First-principles data

monoclinic Ag2GeIn2Se6 [Cc] was studied in RPBE, where its unit-cell edge length a equals 13.295 Å, its b equals 7.853 Å, its c-axis lattice parameter equals 13.259 Å and its lattice angle β equals 108.75 deg. Experimentally, Ag2GeIn2Se6 (Cc) has a = 12.692, b = 7.492, c = 12.644 Å (on the paper's own axes).
Within LAK, C14 Cr2Ti is found to have an average volume per atom of 15.8 Å³/atom. In the lab, it shows a volume of 14.05 Å³/atom (diffraction).
antifluorite Mg2Pb was studied in r2SCAN+rVV10, where its theoretical E_g equals 0.22 eV.
Within BLYP, monoclinic CuP2 [P21/c] is found to have a theoretical lowest direct bandgap of 0.61 eV.